Calculated properties

[LAK] TiSiO4 (F-43m): bulk modulus = 124 GPa
[PET-OMAD-S (machine-learned potential)] chernovite-(Y) (YAsO4): bulk modulus = 133 GPa [lab value: bulk modulus 142 GPa (zircon, powder, 300 K, high-pressure XRD)]
[SevenNet-0 (machine-learned potential)] cubic AlN (F-43m): bulk modulus = 202 GPa [lab value: AlN (wurtzite, P63mc): bulk modulus 208 GPa (powder, high-pressure XRD)]
[GGA-PBEsol] 3C-SiC (F-43m), +3% [111] uniaxial strain: bulk modulus = 201 GPa [lab value: unstrained SiC (zinc blende (3C, beta), F-43m): bulk modulus 225 GPa (quoted earlier experiment)]
[GGA-PBEsol] InP, (110) biaxial strain, ε = +2%: bulk modulus = 58 GPa [lab value: unstrained InP (F-43m): bulk modulus 72.7 GPa]
[GGA-PBEsol] rhombohedral ordered Sc0.5Al0.5N (R-3m): bulk modulus = 233 GPa
[GGA-PBEsol] ferroelectric NaNO2: bulk modulus = 27 GPa [lab value: bulk modulus 21.9 GPa (single crystal, diamond-anvil single-crystal XRD)]
[PET-OMAD-S (machine-learned potential)] w-BN (P63mc): bulk modulus = 366 GPa [lab value: bulk modulus 400 GPa (wurtzite, 300 K)]
[r²SCAN] trigonal RuAgPt2 (P3m1): bulk modulus = 219 GPa
[RPBE] AuGa2 (Fm-3m): bulk modulus = 60 GPa
[GGA-PBEsol] cubic Cr3Ga (Pm-3n): bulk modulus = 241 GPa
[GGA-PBEsol] ZnSe, at 4 GPa: bulk modulus = 83 GPa [lab value: ZnSe (zincblende, F-43m) at ambient pressure: bulk modulus 62 GPa (ultrasonic)]
[GGA-PBEsol] orthorhombic Ca2Pd2Cd (Immm): bulk modulus = 68 GPa
[MACE-MPA-0 (machine-learned potential)] tetragonal ordered Hf0.5Ti0.5N (P4/nmm), (2,2) superlattice: bulk modulus = 263 GPa
[GGA-PBEsol] Rb6Te2Se (Immm): bulk modulus = 14 GPa
[GGA-PBEsol] CoAsS (P213): bulk modulus = 159 GPa
[GGA-PBEsol] TaTiCo6 (P-6m2): bulk modulus = 257 GPa
[PET-OMat-S (machine-learned potential)] tetragonal NbRuGa2 (I-4m2): bulk modulus = 161 GPa
[LDA] PbTe (Fm-3m), on the lattice of BaTe: bulk modulus = 14 GPa [lab value: unstrained PbTe (NaCl type, Fm-3m): bulk modulus 41.1 GPa (single crystal, 298 K, ultrasonic)]
[GGA-PBEsol] TiSiC2 (R3m), -0.75% biaxial strain in the (0001) plane: bulk modulus = 197 GPa
[GGA-PBEsol] TiTaAg2 (P-6m2): bulk modulus = 145 GPa
[GGA-PBEsol] hexagonal YLuCo6B4 (P6/mmm): bulk modulus = 230 GPa
[PET-OMAD-S (machine-learned potential)] tetragonal CdZn2S3 (I-4m2): bulk modulus = 70 GPa
[PET-OMAD-S (machine-learned potential)] cubic BeAu (Pm-3m): bulk modulus = 153 GPa